According to r²SCAN+rVV10 fit to orders, RbFeSe2 (C2/c, No. 15) (transition: Néel) has a Curie-Weiss temperature by the fit to orders of -1909 K, a magnon bandwidth by the fit to orders of 531 meV and a magnon speed by the fit to orders of 194.2 km/s.
According to r²SCAN fit to orders, CrSBr (P42/mmc, No. 131) (transition: Curie) has a Curie-Weiss temperature by the fit to orders of 262 K, a magnon bandwidth by the fit to orders of 66 meV and a spin-wave stiffness by the fit to orders of 26 meV Å². As measured, CrSBr (Pmmn) has a highest magnon energy of 45 meV (roughly, by inelastic neutron scattering, on single crystals).